First-principles data

| Formula | Symmetry | Theory | Remark | Result | measured |
|---|---|---|---|---|---|
| hexagonal close-packed thulium | - | BLYP | 4f moments left out | magnetic moment 0.00 μB per atom | saturation moment per atom = 7.14 μB (low-temperature saturation magnetization) |
| chalcopyrite ZGP | I-42d, #122 | PBE+D3 | - | C33 128 GPa; C44 66.3 GPa; C66 65.5 GPa | - |
| orthorhombic Cs4Ge(P2Se6)2 | Pca21, #29 | HSEsol | - | unit-cell parameter a 14.794 Å; b 7.570 Å; lattice constant c 24.644 Å | a = 14.327, b = 7.62, c = 24.63 Å (293 K, diffraction, on the paper's own axes) |
| rhombohedral vanadium(III) chloride (VCl3) | R-3, #148 | MS2 | - | spin magnetic moment μS on the vanadium atom 1.71 μ_B | - |
| cubic Mn3Al2Si3O12 | Ia-3d, #230 | SCAN | - | isotropic modulus of rigidity 94.1 GPa; Young's modulus of a randomly oriented polycrystal 240 GPa; Poisson's ratio (polycrystalline average) 0.276; C11 308 GPa; C12 113 GPa; C13 113 GPa | shear modulus = 96.3 GPa (spessartite, garnet, single crystal, 298 K, 95 mol% spessartite), Poisson's ratio = 0.274 (garnet, 298 K, Hill average from single-crystal constants, resonance), C11 = 310 GPa (295 K, Brillouin scattering), C12 = 113.5 GPa (spessartite, garnet, single crystal, 298 K, 95 mol% spessartite) |
| tetragonal mercury(I) fluoride (HgF) | I4/mmm, #139 | r2SCAN+rVV10 | - | E_coh 2.19 eV/atom | - |
| alunite (KAl3(SO4)2(OH)6) | - | rVV10 | - | compression modulus 69 GPa | - |
| monoclinic indium(III) chloride (InCl3) | C2/m, #12 | vdW-DF3-opt2 | - | formation energy from the elements -1.29 eV/atom | formation enthalpy = -128.4 kcal/mol (298 K) |
| Ca12Al14O33 | I-4 | B3LYP | the highest of several in any direction | zone-centre longitudinal optic mode frequency 921 cm⁻¹ | - |
| chalcopyrite cadmium tin arsenide | - | LAK | - | atomic volume 30.1 A^3/atom | - |
| bixbyite yttria | - | HSEsol | - | calculated band-gap energy 5.64 eV | band gap = 5.6 eV (approximate) |
| rhombohedral alane (AlH3) | R-3c, #167 | PBE+D3 | - | calculated band-gap energy 2.60 eV | optical gap = 3.72 eV (powder, UV-vis diffuse reflectance absorption edge) |